First-principles data

RbFeS$_{2}$ (C2/m), Br-for-S substitution (2-fold site), substitution level 1/20 | HSE06 (remark: doubtful) | computed largest gap near E$_{F}$ 1.697 eV | computed electronic gap between occupied and empty levels 1.697 eV
Al2GaP2As (Imm2) | mBJ | computed largest gap near E$_{F}$ 2.212 eV | computed electronic gap between occupied and empty levels 2.212 eV
Sb$_{4}$O$_{5}$Cl$_{2}$ (P2$_{1}$/c), Se-for-Cl substitution, substitution level 1/8 | PBEsol | computed largest gap near E$_{F}$ 1.974 eV | computed electronic gap between occupied and empty levels 0.186 eV [measured: undoped Sb4O5Cl2 (monoclinic, P21/c): band gap = 3.37 eV (powder, UV-vis diffuse reflectance)]
Mg$_{3}$Cd$_{2}$Zn$_{2}$O$_{7}$ (Cm) | DD-PBE0 | computed largest gap near E$_{F}$ 3.045 eV | computed electronic gap between occupied and empty levels 3.045 eV
CaGeO3 perovskite (Pnma), B substituting for Ge, 1 in 8 | HSE06 | computed largest gap near E$_{F}$ 2.858 eV | computed electronic gap between occupied and empty levels 2.858 eV | net spin magnetisation per cell 1 μB | maximum local spin moment 0.471 μB
ferroelectric lithium tantalate | HSEsol | computed largest gap near E$_{F}$ 5.359 eV | computed electronic gap between occupied and empty levels 5.359 eV [measured: band gap = 4.5 eV (UV absorption edge)]
cuprite (copper(I) oxide) | TASK | computed largest gap near E$_{F}$ 0.963 eV | computed electronic gap between occupied and empty levels 0.963 eV [measured: band gap = 2.02 eV]
chalcopyrite zinc silicon nitride, Mg-for-Zn substitution, substitution level 1/10 | PBEsol | computed largest gap near E$_{F}$ 3.228 eV | computed electronic gap between occupied and empty levels 3.228 eV